Computed values

Formula; Space group; System; Functional; Volume [Å³ per atom]; experiment
Sc4PAsBi2; No. 10; at 1.5 GPa; rVV10; 23.2; -
Ga3AlSb3As; No. 6; -; MACE-MPA-0 (machine-learned potential); 28.3; -
AsBi2P3; No. 8; -; HSE06+D3(BJ); 23.7; -
B1 TiC; -; -; GGA-PBEsol; 9.9; volume 10.13 Å³/atom (diffraction)
HfGe2; No. 180; -; rev-vdW-DF2; 18.2; HfGe2 (Cmcm): volume 18.03 Å³/atom (diffraction)
MnPd8; No. 139; -; HSE; 15.0; -
Al4PAs2Sb; R3m; -; r2SCAN+D4; 23.6; -
InGa3Sb4; No. 25; -; r²SCAN; 30.3; -